| compound | symmetry | case | observed | theory | volume [Å³/atom] |
|---|---|---|---|---|---|
| SnGeSb8Se14 | P2/m, no. 10 | - | - | LDA | 25.1 |
| Ge5Si3 | P3m1 | -0.8% uniaxial strain along [1-100] | - | SevenNet-0 (machine-learned potential) | 22.2 |
| GeZrN2 | R-3m, no. 166 | - | - | r2SCAN+rVV10 | 12.9 |
| V2O5 | I4/mmm | at 2 GPa | V2O5 (Pmmn) at ambient pressure: volume = 12.65 Å³/atom (diffraction) | PET-OMAD-S (machine-learned potential) | 15.0 |
| Ga2Ag2SeS3 | P1, no. 1 | (001) biaxial strain, ε = +2.4% | - | PBEsol | 22.4 |
| FeB2 | Pnma | - | FeB2 (P6/mmm): volume = 8.12 Å³/atom (diffraction) | PBEsol | 7.0 |
| InGaNAs | R3m | - | - | PBEsol | 18.7 |
| ferroelectric orthorhombic ZrO2 | - | uniaxial strain ε = +0.8% along [001] | unstrained ZrO2 (Pca21): volume = 11.28 Å³/atom (diffraction) | MACE-MPA-0 (machine-learned potential) | 11.9 |
| ordered Hf0.25Ti0.75Si | Pm, no. 6 | uniaxial strain ε = -3% along [100] | - | PET-OMat-S (machine-learned potential) | 15.3 |
| ZnHgSeTe | R3m, no. 160 | - | - | PBEsol | 28.3 |
| AlGaInAs3 | Cm, no. 8 | uniaxial strain ε = +1% along [001] | - | GFN1-xTB (tight binding) | 23.6 |
| WMoO5 | I4mm, no. 107 | - | - | PBE | 18.0 |
| elpasolite YNaRb2F6 | Fm-3m, no. 225 | - | volume = 17.59 Å³/atom (diffraction) | PBE | 18.2 |
| ordered Mg0.2Cd0.8O | Cm, no. 8 | uniaxial strain ε = +2% along [010] | - | r2SCAN | 15.3 |
| Zr2CN | P4/mmm, no. 123 | uniaxial strain ε = -1.5% along [001] | - | r2SCAN | 12.4 |
| AlB2-type MgB2 | P6/mmm, no. 191 | - | volume = 9.68 Å³/atom (diffraction) | r2SCAN | 9.5 |
| ZnSiN2 | R3m, no. 160 | 15 GPa | - | r2SCAN | 9.8 |
| VNb3Ta2N6 | P3m1, no. 156 | P3m1 atomic arrangement with 5% mixed pairs | - | PET-OMat-S (machine-learned potential) | 10.7 |
| LiNbO3-type TiMnO3 | - | (0001) biaxial strain, ε = -1.5% | unstrained TiMnO3 (R-3): volume = 10.89 Å³/atom (diffraction) | rigid-ion Morse (force field) | 10.6 |
| MoEu2B2 | Pnma, no. 62 | - | - | PBE+U | 22.4 |
| NbSiC2 | P3m1 | -0.8% biaxial strain in the (0001) plane | - | PET-OMat-S (machine-learned potential) | 12.3 |
| ordered Sn0.5Ge0.5 | P3m1, no. 156 | (0001) biaxial strain, ε = +1% | - | GFN1-xTB (tight binding) | 28.9 |
| SnCoO2 | Pmmm | - | - | PBE | 12.8 |
| VTiCN | R3m, no. 160 | - | - | rev-vdW-DF2 | 9.3 |